Simulation summary

At the r2SCAN meta-GGA level, SrIn4 in C2/m shows a V/N of 32 Å³ per atom.
According to r2SCAN meta-GGA, KNaO in C2/m has a V/N of 18 Å³ per atom.
At the r2SCAN meta-GGA level, Ba2ZnO3 in Cmcm shows a V/N of 17 Å³ per atom. When Ba2ZnO3 (C2/c) is measured, the volume is 17.36 Å³/atom (diffraction).
At the HSE06 hybrid DFT level, Ac2MgSiO6 in Fm-3m shows a V/N of 12 Å³ per atom.
According to r2SCAN meta-GGA, SrNi3O6 in C2/m has a V/N of 12 Å³ per atom.
According to r2SCAN meta-GGA, HfSn2O6 in P2 has a V/N of 12 Å³ per atom.
At the DFT (PBE) level, Si2O3F2 in Fdd2 shows a V/N of 17 Å³ per atom.
At the r²SCAN+U level, MnH2P2O7 in C2/c shows a V/N of 11 Å³ per atom.
According to DFT (PBEsol), VSb2 in I4/mcm has a V/N of 20 Å³ per atom. Experimentally, it has a volume of 20.18 Å³/atom (293 K, diffraction).
At the HSE06 hybrid DFT level, MgBeP2O7 in P1 shows a V/N of 13 Å³ per atom.
According to r²SCAN+rVV10, PbBiAsTe in R3m has a V/N of 31 Å³ per atom.
According to r2SCAN meta-GGA, LiScSe2 in R-3m has a V/N of 21 Å³ per atom.
At the r2SCAN meta-GGA level, Cu2BeBr4 in I-42m shows a V/N of 24 Å³ per atom.
According to r2SCAN meta-GGA, Lu3InO6 in Cmc2_1 has a V/N of 13 Å³ per atom.
According to r2SCAN meta-GGA, NaO2 in P2_1/c has a V/N of 13 Å³ per atom. Experiment gives NaO2 (Pnnm) a volume of 13.53 Å³/atom (diffraction).
According to r²SCANh, MgCd2(O2)3 in C2/m has a V/N of 12 Å³ per atom.
According to r2SCAN meta-GGA, KLi2Bi in Pmmn has a V/N of 29 Å³ per atom.
According to DFT (PBE), Zr4SiTe2 in I4/mcm has a V/N of 22 Å³ per atom.
According to r2SCAN meta-GGA, NaNb3O8 in Ibam has a V/N of 11 Å³ per atom. Experiment gives it a volume of 11.08 Å³/atom (diffraction).
According to r2SCAN meta-GGA, Hf3Zr2RuSn3 in P6_3/mcm has a V/N of 21 Å³ per atom.
At the DFT (PBE) level, NdThAs2S2 in P4mm shows a V/N of 23 Å³ per atom.
At the r2SCAN meta-GGA level, ZrMnNi2Sb2 in I-42d shows a V/N of 18 Å³ per atom.
At the r2SCAN meta-GGA level, Cs3Li2In3Br12 in P-4m2 shows a V/N of 32 Å³ per atom.
At the r²SCAN+rVV10 level, FeCl3 in Pnnm shows a V/N of 21 Å³ per atom. In the lab, FeCl3 (R-3) shows a volume of 23.12 Å³/atom (diffraction).
At the r²SCAN+rVV10 level, Na2CrCl4 in C2/m shows a V/N of 24 Å³ per atom. Experiment gives Na2CrCl4 (P21/c) a volume of 22.69 Å³/atom (diffraction).
According to r²SCAN+rVV10, CsClF2 in R-3m has a V/N of 21 Å³ per atom.
According to r2SCAN meta-GGA, Eu2CoH6Cl in R-3m has a V/N of 13 Å³ per atom.
At the DFT (PBEsol) level, Sr2Cu2O5 in Pmma shows a V/N of 12 Å³ per atom.
At the DFT (PBE) level, Tl2BaSiS4 in I-42m shows a V/N of 28 Å³ per atom.
At the r2SCAN meta-GGA level, Ca2Pd2Cd in Immm shows a V/N of 23 Å³ per atom.
At the r2SCAN meta-GGA level, Li4Sc2P3Cl in P-3m1 shows a V/N of 18 Å³ per atom.
At the r²SCAN+rVV10 level, TlBiCdTe3 in Cmcm shows a V/N of 33 Å³ per atom.